Calculated properties

| Compound | Symmetry | System | Theory | Remark | Result | observed |
|---|---|---|---|---|---|---|
| HfCo2 | #227 | at p = 6 GPa | PET-OMAD-S (machine-learned potential) | - | lowest optical phonon frequency at Γ (imaginary shown as negative) 115.2 1/cm | - |
| Ga3AlAs2Sb2 | #160 | +2.25% biaxial strain in (0001), no Poisson relaxation | DFT-PBE | - | E(ε) − E(0) 9.866 meV atom⁻¹; average in-plane stress (σ_xx + σ_yy)/2 (tensile > 0) 2.574 GPa | - |
| Ta6CP5 | #10 | - | DFT-PBEsol | - | average Ta-site bond length (first coordination sphere) 2.414 Å | - |
| TiCoCu2 | P4mm | - | DFT-PBEsol | without LO-TO splitting | top zone-centre optical mode 294 1/cm | - |
| CdZnO2 | P3m1 | +4.5% biaxial strain in the (0001) plane | DFT-r2SCAN | - | a 3.548 Å; c-axis lattice parameter 10.67 Å; density ρ 5.987 g/cm3; mean nearest-neighbor separation 2.057 Å; minimum first-shell coordination distance d_min of Zn 1.962 Å; longest Zn bond length in the first coordination shell 2.093 Å | - |
| Au2NiAg | #216 | - | DFT-PBEsol | - | average volume per atom 15.4 Å³ per atom | - |
| InGa3Al2N6 | #8 | +2% biaxial strain in (001), no Poisson relaxation | DFT-PBEsol | - | conduction-band effective mass 0.18 m0 | - |
| wurtzite boron nitride | - | - | DFT-HSE06 | - | theoretical minimum direct energy gap 9.948 eV | BN (hexagonal (layered), P63/mmc): smallest direct gap = 6.42 eV (film, 300 K, photocurrent excitation spectroscopy) |